DFT results

formula & space group & case & theory & remark & result & expt. \\
\hline
orthorhombic Pb1 S2 Sn1 & Amm2 & (010)-oriented surface, 10.3 Å film & PBEsol & - & electron affinity (EA) 3.98 eV & - \\
KO4Cl & Pnma & (001) surface, 3.6 Å film & PBE+D3(BJ) & - & calculated E$_{g}$^dir 5.529 eV & bulk KO4Cl (Pnma): band gap 6.0 eV (approximate value) \\
platinum(IV) sulfide & - & ultrathin sheet & r2SCAN & - & VBM depth below vacuum 6.64 eV & - \\
In4GaSb5 & R3m & - & r2SCAN & doubtful & density of states within about 0.4 eV of the Fermi energy 0.021 states/eV per atom & - \\
C15 LaNi$_{2}$ & - & Zn-for-Ni substitution, 1 in 16 & PBE & - & a 7.410 Å; mean distance between the dopant and its 6 nearest neighbours 2.611 Å; change in cell volume per atom 1.542 % & - \\
tetragonal ordered Hf$_{0.5}$Zr$_{0.5}$O$_{2}$ & P$\bar{4}$m2 & neutral Hf vacancy, 24-atom cell & LDA & - & net spin magnetic moment per cell 4.001 μ_B; maximum local spin moment 0.542 μ_B & - \\
trigonal As3 Ga6 N2 P1 & P31m & - & PBE & - & density ρ 5.183 g/cm^3; mean NN distance 2.180 Å; a 6.477 Å; cell parameter along the c axis 6.191 Å; average distance from P to its 4 nearest neighbors 2.476 Å; average distance from N to its 4 nearest neighbors 2.084 Å & - \\
trigonal Ge2 Sn1 & P3m1 & neutral F interstitial, 24-atom cell & PBE & - & density of states within about 0.4 eV of the Fermi energy 0.137 states/eV per atom & - \\
monoclinic ordered HfSnSe$_{1.5}$S$_{2.5}$ & Cm & - & PBE+D3(BJ) & - & enthalpy of mixing ΔH$_{mix}$ from the Cm end members Sn$_{4}$Se$_{3}$S$_{5}$ and Hf$_{4}$Se$_{3}$S$_{5}$ 46.02 meV/atom & - \\
quartz-type germanium oxide & - & (0001)-oriented surface, 7.7 Å film & PBE & - & calculated E$_{g}$ 2.64 eV & bulk GeO2 (hexagonal, quartz type, P3121): band gap 6.6 eV \\
cubic ordered HgTe$_{0.25}$Se$_{0.75}$ & P$\bar{4}$3m & - & PBE & - & density ρ 7.531 g/cm^3; mean NN distance 2.742 Å; a 6.360 Å; average distance from Te to its 4 nearest neighbors 2.835 Å; average distance from Se to its 4 nearest neighbors 2.728 Å & - \\
monoclinic ordered Ta$_{0.5}$Nb$_{1.5}$PN & Pm & - & r2SCAN & - & E$_{form}$ -1.05 eV/atom & - \\
orthorhombic ordered Sn$_{0.375}$Si$_{0.125}$Ge$_{0.5}$ & Amm2 & - & PBE & - & density ρ 6.236 g/cm^3; mean NN distance 2.677 Å; a 6.002 Å; cell parameter along the b axis 5.434 Å; cell parameter along the c axis 11.02 Å; average distance from Sn to its 6 nearest neighbors 2.986 Å & - \\
NiSi & Pmmn & (010) surface, 6.6 Å film & r2SCAN & - & density of states within about 0.2 eV of the Fermi energy 0.334 states/eV per atom & - \\
zinc-blende boron monophosphide & F$\bar{4}$3m & (110)-oriented surface, 6.4 Å film & HSE06 & - & calculated E$_{g}$^dir 2.357 eV & BP (F-43m): smallest direct gap 4.25 eV (film, photo- and electroreflectance) \\
B2 CoAl & Pm-3m & (110) surface, 10.0 Å film & r2SCAN & - & WF 4.93 eV & - \\
trigonal titanium(IV) sulfide & P$\bar{3}$m1 & ultrathin sheet, 1 layer & optB88-vdW & - & electron affinity (EA) 5.80 eV & - \\
monoclinic ordered Ga$_{0.75}$Al$_{0.25}$P$_{0.75}$As$_{0.25}$ & Cm & (010)-oriented surface, 3.9 Å film & LDA & doubtful: it includes the strain energy of another functional's geometry & γ$_{surf}$ 0.76 J/m2 & - \\
SnGe & R-3m & Sb substituting for Sn, 1 in 14 & PBE & - & density of states within about 0.4 eV of the Fermi energy 0.207 states/eV per atom & - \\
orthorhombic Pd1 Pt1 Si2 & Pmn2$_{1}$ & (100)-oriented surface, 3.5 Å film & PBE & - & WF 4.90 eV & - \\
monoclinic As1 Ga3 In3 P5 & Cm & - & MACE-MPA-0 (machine-learned potential) & - & bulk elastic modulus 66 GPa & - \\
hexagonal Hf1 Mo1 N2 & P$\bar{6}$m2 & - & PBEsol & - & cell volume per atom 12.3 Å³ per atom & - \\
orthorhombic Pb2 Se1 Sn1 Te2 & Imm2 & (100)-oriented surface, 8.9 Å film & revTPSS & - & calculated E$_{g}$ 0.59 eV & - \\
rhombohedral Al2 Bi1 O6 Sc1 & R3 & - & WC & - & reciprocal of the direction-averaged inverse hole effective mass 1.569 m0 & - \\